How well do first-principles methods describe C7H7MgNO6 (C2/c)?

Volume: measured: 9.51 Å³/atom (100 K, diffraction) | calculated: r2SCAN+rVV10 9.12 Å³/atom